{"formula": "cubic Zn2Cu6N", "sg": "Fm-3m, cubic", "xc": "r2SCAN", "ρ(300 K) [μΩ-cm]": 58}
{"formula": "LaNi2P2", "sg": "I4/mmm", "case": "at 2.5 GPa", "xc": "PBEsol", "ρ(300 K) [μΩ-cm]": 21, "experiment": "LaNi2P2 (I4/mmm) at ambient pressure: resistivity = 152 μΩ cm (polycrystal, 300 K, four-probe ac)"}